First-principles data

CuMg3Zn2 (space group Amm2), on the lattice of AgMg3Zn2 by hybrid DFT (HSE06) (remark: without LO-TO splitting) => maximum zone-center phonon frequency (no LO-TO splitting) 286 cm^-1
orthorhombic ordered AlSnSe1.5S0.5 (space group No. 42), uniaxially strained by -4.5% along [010], zero transverse strain by DFT (r2SCAN) (remark: without LO-TO splitting) => maximum zone-center phonon frequency (no LO-TO splitting) 454 cm^-1
rhombohedral barium titanate by DFT (LDA) (remark: without LO-TO splitting) => maximum zone-center phonon frequency (no LO-TO splitting) 512 cm^-1; vs experimental value: highest zone-centre phonon 522 cm⁻¹ (single crystal, Raman scattering)
rhombohedral GaCuSr2 (space group No. 160) by hybrid DFT (HSE06) (remark: without LO-TO splitting) => maximum zone-center phonon frequency (no LO-TO splitting) 164 cm^-1
monoclinic CoCa3C4 (space group No. 12) by DFT (r2SCAN) (remark: without LO-TO splitting) => maximum zone-center phonon frequency (no LO-TO splitting) 1645 cm^-1
monoclinic ZrLaBa2O6 (space group No. 12) by DFT (r2SCAN) (remark: without LO-TO splitting) => maximum zone-center phonon frequency (no LO-TO splitting) 679 cm^-1
cesium silver bismuth chloride double perovskite (space group No. 225), (001) plane strained biaxially by -0.8% by r2SCAN+D3(BJ)-ATM (remark: without LO-TO splitting) => maximum zone-center phonon frequency (no LO-TO splitting) 287 cm^-1; vs experimental value: unstrained Cs2AgBiCl6 (Fm-3m): highest zone-centre phonon 282 cm⁻¹ (powder, Raman)
BaWF6 (space group Fm-3m), +1% uniaxial strain along [001] by DFT-PBEsol (remark: without LO-TO splitting) => maximum zone-center phonon frequency (no LO-TO splitting) 621 cm^-1
Ga2BP3 (space group P3m1), -1.5% biaxial strain in the (0001) plane by DFT (r2SCAN) (remark: without LO-TO splitting) => maximum zone-center phonon frequency (no LO-TO splitting) 728 cm^-1
trigonal ordered YAl0.5Ga0.5WO6 (space group No. 147) by DFT (r2SCAN) (remark: without LO-TO splitting) => maximum zone-center phonon frequency (no LO-TO splitting) 912 cm^-1
monoclinic Bi3Ba6IBr2 (space group No. 12), lattice fixed to that of Sr6Bi3IBr2 by DFT-PBEsol (remark: without LO-TO splitting) => maximum zone-center phonon frequency (no LO-TO splitting) 124 cm^-1
cubic Mg6GeO8 (space group No. 225), (001) plane strained biaxially by -1.5% by DFT (r2SCAN) (remark: without LO-TO splitting) => maximum zone-center phonon frequency (no LO-TO splitting) 639 cm^-1
tetragonal ordered In0.5Al0.5Sb (space group No. 115), (001)-plane biaxial strain: +1.6%, cell clamped out of plane by PET-MAD-S 1.6+D3(BJ) (machine-learned potential) (remark: without LO-TO splitting) => maximum zone-center phonon frequency (no LO-TO splitting) 312 cm^-1
orthorhombic ZnTaHf (space group No. 69) by DFT-PBEsol (remark: without LO-TO splitting) => maximum zone-center phonon frequency (no LO-TO splitting) 290 cm^-1
CaNi3Al2 (space group P6/mmm), at 8 GPa by DFT (r2SCAN) (remark: without LO-TO splitting) => maximum zone-center phonon frequency (no LO-TO splitting) 432 cm^-1
orthorhombic ordered Na0.8Li0.2I (space group No. 71) by DFT (r2SCAN) (remark: without LO-TO splitting) => maximum zone-center phonon frequency (no LO-TO splitting) 206 cm^-1
rhombohedral PbPd5 (space group No. 155) by hybrid DFT (HSE06) (remark: without LO-TO splitting) => maximum zone-center phonon frequency (no LO-TO splitting) 188 cm^-1
tetragonal WO3 (tungsten trioxide) (space group No. 113), (001) plane strained biaxially by -1.5% by MACE-MPA-0 (machine-learned potential) (remark: without LO-TO splitting) => maximum zone-center phonon frequency (no LO-TO splitting) 1023 cm^-1
rhombohedral ordered Cs0.5K0.5Br (space group No. 166), external pressure of 2 GPa by DFT-PBEsol (remark: without LO-TO splitting) => maximum zone-center phonon frequency (no LO-TO splitting) 140 cm^-1
antifluorite lithium telluride (space group No. 225), (001) plane strained biaxially by -1% by hybrid DFT (HSE06) (remark: without LO-TO splitting) => maximum zone-center phonon frequency (no LO-TO splitting) 310 cm^-1
LiZrRhPb (space group F-43m) by BLYP (remark: without LO-TO splitting) => maximum zone-center phonon frequency (no LO-TO splitting) 321 cm^-1
orthorhombic Li3Cl2At (space group No. 44), (001)-plane biaxial strain: +2.4%, cell clamped out of plane by DFT-PBEsol (remark: without LO-TO splitting) => maximum zone-center phonon frequency (no LO-TO splitting) 354 cm^-1
tetragonal CuFr5O2Te (space group No. 123), (110)-plane biaxial strain: -3%, cell clamped out of plane by hybrid DFT (HSE06) (remark: without LO-TO splitting) => maximum zone-center phonon frequency (no LO-TO splitting) 625 cm^-1
LaMnFeSi2 (space group I-4m2) by PET-OMat-S (machine-learned potential) (remark: without LO-TO splitting) => maximum zone-center phonon frequency (no LO-TO splitting) 388 cm^-1
Rb2AgAuTe2 (space group P-6m2) by N12 (remark: without LO-TO splitting) => maximum zone-center phonon frequency (no LO-TO splitting) 139 cm^-1
orthorhombic ordered In0.25Ga0.5Al0.25Sb (space group No. 38), (100) plane strained biaxially by -2% by MACE-MPA-0 (machine-learned potential) (remark: without LO-TO splitting) => maximum zone-center phonon frequency (no LO-TO splitting) 293 cm^-1
trigonal NbTa4TiC6 (space group No. 156) by DFT-PBEsol (remark: without LO-TO splitting) => maximum zone-center phonon frequency (no LO-TO splitting) 692 cm^-1
trigonal Ti2Hf2C (space group No. 164) by HSEsol (remark: without LO-TO splitting) => maximum zone-center phonon frequency (no LO-TO splitting) 609 cm^-1
tetragonal ordered GaP0.8Sb0.2 (space group No. 119) by DFT-PBEsol (remark: without LO-TO splitting) => maximum zone-center phonon frequency (no LO-TO splitting) 366 cm^-1
In2CuGa3O6 (space group C2/m), -3% biaxial strain in the (001) plane by DFT-PBEsol (remark: without LO-TO splitting) => maximum zone-center phonon frequency (no LO-TO splitting) 647 cm^-1
monoclinic CuW7 (space group No. 12) by SevenNet-0 (machine-learned potential) (remark: without LO-TO splitting) => maximum zone-center phonon frequency (no LO-TO splitting) 192 cm^-1
In3GaTe2Se2 (space group R3m), +0.75% shear strain between [1-100] and [11-20] by rVV10 (remark: without LO-TO splitting) => maximum zone-center phonon frequency (no LO-TO splitting) 223 cm^-1